DFT results

formula, space group, system, method, remark, result, experiment
VSn₂SSe₅, -, 2D sheet, r²SCAN, doubtful, vacuum work function 5.85 eV, -
tetragonal PbO, -, "2D sheet, 1 monolayer", PBE0@PBE, -, calculated band gap 4.34 eV, "bulk PbO (P4/nmm): band gap = 1.94 eV (300 K, optical absorption)"
β-Co(001) surface, -, slab thickness = 8.7 Å, GGA-PBEsol, -, E_surf 2.98 J m-2, "Co (Fm-3m): mean surface energy = 2.282 J/m² (high temperature, near melting point)"
WHfSTe₃, -, "neutral tungsten vacancy defect (VW) in a sheet, 36 atoms per supercell, pure elements as reference", r²SCAN, doubtful: it includes the strain energy of another functional's geometry, formation energy 2.04 eV, -
orthorhombic Al₂Cu intermetallic, Immm, "(110) surface plane, slab thickness = 9.0 Å", LDA, doubtful: it includes the strain energy of another functional's geometry, E_surf 0.93 J m-2, -
rhombohedral ordered In₀.₅Al₀.₅As, R3m, "neutral aluminum vacancy defect (VAl) (site 1 of 2), 32 atoms per supercell, pure elements as reference", LAK, doubtful: it includes the strain energy of another functional's geometry, formation energy 4.14 eV, -
orthorhombic hafnium molybdenum silicide HfMoSi(100) surface, Pnma, slab thickness = 10.4 Å, GGA-PBEsol, -, E_surf 3.19 J m-2, -
orthorhombic titanium nickel germanide TiNiGe, Pnma, -, GGA-PBE, -, formation energy from the elements -0.67 eV atom⁻¹, -
HfSeTe, P3m1, "neutral Te vacancy, 27-atom cell, from the pure elements", SevenNet-l3i5 (machine-learned potential), doubtful: it includes the strain energy of another functional's geometry, formation energy 1.81 eV, -
TiO₂-II(001) surface, -, slab thickness = 7.3 Å, GGA-PBEsol, -, calculated band gap 2.15 eV, "TiO2 (Pbcn): band gap = 3.18 eV (powder, nanostructure, valence-loss EELS and UV-VIS diffuse reflectance)"
L10 MnGa(110) surface, -, slab thickness = 5.7 Å, GGA-PBEsol, -, average distance from each atom to its closest neighbor 2.604 Å; film thickness (nucleus to nucleus) 4.110 Å; minimum interatomic distance 2.595 Å, -
orthorhombic GeSi₂(010) surface, Imma, "film thickness: 5.8 Å, termination: H", GGA-PBE, -, electron affinity χ 3.12 eV, -
ordered WTe₀.₂₅S₁.₇₅, -, 2D sheet, HSE, "doubtful: the step to a band edge, which was taken from another method's bands, may not hold here", electron affinity χ 5.48 eV, -
monoclinic MgCd₂SeTe₂(010) surface, Cm, slab thickness = 6.7 Å, GGA-PBEsol, -, electron affinity χ 3.73 eV, -
tetragonal YNi₂B₂C(100) surface, I4/mmm, slab thickness = 3.5 Å, GGA-PBE, -, vacuum work function 4.30 eV, -
trigonal ordered Ge₀.₅Si₀.₅C, P3m1, "neutral silicon on the germanium site (SiGe) (site 1 of 2), 32-atom supercell at -1% (0001) epitaxial strain", GGA-PBEsol, -, calculated largest eigenvalue gap in the neighborhood of the Fermi level 1.574 eV; calculated highest occupied to lowest unoccupied eigenvalue gap 1.574 eV, -